Within AM05, Ru2AgCu3 (space group Amm2) (+1.5% uniaxial strain along [001]) is found to have a volume of 13 Å³/atom.

Within GGA-PBEsol, Ti6IrBi (space group Pm-3) (at 3 GPa) is found to have a volume of 16 Å³/atom.

Within r²SCAN, MgCd3Te4 (space group I-42m) (+1.5% biaxial strain in the (110) plane) is found to have a volume of 35 Å³/atom.

Within MACE-MPA-0+D3(BJ) (machine-learned potential), Zn4SSe2Te (space group P-4m2) is found to have a volume of 23 Å³/atom.

Within r²SCAN, PtPd5As (space group P4/mmm) (-0.75% biaxial strain in the (001) plane) is found to have a volume of 16 Å³/atom.

MgCu4Sn-type MgLaNi4 (-3% biaxial strain in the (001) plane) was studied in GGA-PBEsol, where its volume equals 14 Å³/atom.

C8H12P4 (space group P-1) was studied in PET-MAD-S 1.6+D3(BJ) (machine-learned potential), where its volume equals 12 Å³/atom.

Sc3As4 (space group I-43d) was studied in GGA-PBEsol, where its volume equals 19 Å³/atom.

Within PET-MAD-S 1.6+D3(BJ) (machine-learned potential), Zr2PtS6 (space group P-31m) (-1% biaxial strain in the (0001) plane) is found to have a volume of 22 Å³/atom.

Within GGA-PBEsol, Hf2InTe4 (space group P2/m) is found to have a volume of 32 Å³/atom.

Within optPBE-vdW, Zr4CuIn3 (space group P4/mmm) is found to have a volume of 21 Å³/atom.

Within GGA-PBEsol, Y4Zn3Ga (space group R-3m) (+3.6% uniaxial strain along [1-100]) is found to have a volume of 22 Å³/atom.

TaSn3S8 (space group P-3m1) was studied in rev-vdW-DF2, where its volume equals 22 Å³/atom.

La2Zn5Al3 (space group P-4m2) (at 1.5 GPa) was studied in r²SCAN+SOC, where its volume equals 20 Å³/atom.

OsTlBr6 (space group R-3m) was studied in r²SCAN, where its volume equals 32 Å³/atom.

BaCu4P2 (space group R-3m) was studied in r²SCAN, where its volume equals 17 Å³/atom.

Co2PtNi8 (space group C2/m) was studied in EAM (force field), where its volume equals 11 Å³/atom.

Within GGA-PBEsol, chalcopyrite AGS (space group I-42d) is found to have a volume of 21 Å³/atom. Experimentally, it has a volume of 21.30 Å³/atom (diffraction).

RbLuTe2 (space group P63/mmc) was studied in r²SCAN, where its volume equals 36 Å³/atom.

TiPt3 (space group Pmmn) was studied in GGA-PBEsol, where its volume equals 15 Å³/atom. In experiments on TiPt3 (P-3m1), the volume is 14.61 Å³/atom (diffraction).

In2Al3As3Sb2 (space group Imm2) (+0.5% biaxial strain in the (001) plane) was studied in GGA-PBEsol, where its volume equals 27 Å³/atom.

Within PET-OMat-S (machine-learned potential), Sr2GaSiAs (space group P21/m) is found to have a volume of 30 Å³/atom.

LaGa2 (space group P6/mmm) (-2% uniaxial strain along [1-100]) was studied in GGA-PBEsol, where its volume equals 23 Å³/atom. Experimentally, unstrained LaGa2 (P6/mmm) has a volume of 23.72 Å³/atom (293 K, diffraction).

Within LDA, tripotassium hexafluoroaluminate (space group R-3) is found to have a volume of 14 Å³/atom.